## hexagonal GaIn₂LuO₆ [P6̄m2, No. 187]
r²SCAN results
cell volume per atom: 12.8 Å^3/atom

## wurtzite BeO [P6₃mc, No. 186]
r2SCAN-L results
cell volume per atom: 6.9 Å^3/atom
lab value: volume 6.90 Å³/atom (diffraction)

## monoclinic AlGaIn₃P₅ [Cm, No. 8], under 2 GPa pressure
r²SCAN results
cell volume per atom: 22.9 Å^3/atom

## tetragonal BLiS₂ [I4̄2d, No. 122]
SevenNet-0+D3(BJ) (machine-learned potential) results
cell volume per atom: 14.6 Å^3/atom

## hexagonal AlLa₃Mg₃Zn₂ [P6̄2m, No. 189]
HSE06 results
cell volume per atom: 26.1 Å^3/atom

## hexagonal CsGe₂KPd [P6̄m2, No. 187], ε_biax = +2% in the (101̄0) plane
r²SCAN results
cell volume per atom: 43.5 Å^3/atom

## orthorhombic AlCuNi [Cmcm, No. 63]
PET-OMat-S (machine-learned potential) results
remark: doubtful: it relaxed to a cell whose proportions differ from the given one's by over 8%
cell volume per atom: 12.0 Å^3/atom

## TlGa3Te4S4 [P1]
r²SCAN results
cell volume per atom: 27.8 Å^3/atom

## trigonal Al₁₀TaW [P312, No. 149]
HISS results
cell volume per atom: 15.4 Å^3/atom

## rhombohedral BaF₆Ti [R3̄m, No. 166], under uniaxial strain of +1.2% in the [112̄0] direction
r²SCAN results
cell volume per atom: 14.4 Å^3/atom

## NbV2 [Fd-3m]
LDA results
cell volume per atom: 14.4 Å^3/atom

## cubic AuCl₃Na₄ [Pm3̄m, No. 221]
PBEsol results
cell volume per atom: 23.4 Å^3/atom

## FrRb3Te2 [P-4m2]
PET-MAD-S 1.6 (machine-learned potential) results
cell volume per atom: 54.2 Å^3/atom

## rhombohedral H₂HfTe [R3m, No. 160]
rev-vdW-DF2 results
cell volume per atom: 13.7 Å^3/atom

## triclinic GeLi₂MgSSe₃ [P1, No. 1]
r²SCAN results
cell volume per atom: 23.5 Å^3/atom

## alpha-Al
LDA results
cell volume per atom: 15.9 Å^3/atom
lab value: volume 16.60 Å³/atom (diffraction)